| Formula | Symmetry | Case | Functional | Result | measured |
|---|---|---|---|---|---|
| I4 Mn1 Na2 | Pbam | - | r2SCAN+U+rVV10 | net spin moment 0.0 Bohr magnetons per atom | - |
| Co1 Li1 Ni1 Sn1 | F-43m | - | r2SCAN | crystallographic density D_x 7.57 g cm⁻³; energy relative to competing phases 134 meV per atom; E_coh per atom 3.66 eV atom⁻¹; electronic DOS g(E_F) 0.26 per eV per atom | - |
| Gd1 I2 O4 Tc1 | I-4m2 | - | r2SCAN+rVV10 | net spin moment 0.0 Bohr magnetons per atom | - |
| C1 I2 O1 Pt1 | C2/c | - | r2SCAN+D4 | net spin moment 0.0 Bohr magnetons per atom | - |
| ordered Cs₀.₅Li₀.₅ReO₄ | P-3m1 | - | r2SCAN | ΔE_f -2.0 eV atom⁻¹ | - |
| I6 La1 Na3 | R3 | - | r2SCAN | crystallographic density D_x 3.93 g cm⁻³; energy relative to competing phases 22 meV per atom; E_coh per atom 3.05 eV atom⁻¹ | - |
| Hg4TeI2 | C2 | - | rev-vdW-DF2 | atomic volume 34 Å³ per atom | - |
| Br6 Na1 O2 U2 | Immm | - | r2SCAN+rVV10 | crystallographic density D_x 5.30 g cm⁻³; energy relative to competing phases 22 meV per atom; E_coh per atom 4.63 eV atom⁻¹ | - |
| vanadium oxyphosphate (VO(PO₄)) | C2 | - | r2SCAN+rVV10 | ΔE_f -2.5 eV atom⁻¹ | VO(PO4) (phase not stated): formation enthalpy -1658.5 kJ/mol, or -2.4556 eV/atom (298 K) |
| LiAlS2 | Pmc21 | gap: HSE06, wavelength: 589, thickness: 500 | r2SCAN+rVV10 | calculated Kane energy parameter of the lowest vertical band-to-band transition 0.00 eV | - |
| lanthanum orthoferrite (LaFeO₃) | P31c | - | r2SCAN+U | atomic volume 13 Å³ per atom | LaFeO3 (Pnma): volume 12.10 Å³/atom (50 K, diffraction) |
| YAu8In | Pm | - | PBE | atomic volume 19 Å³ per atom | - |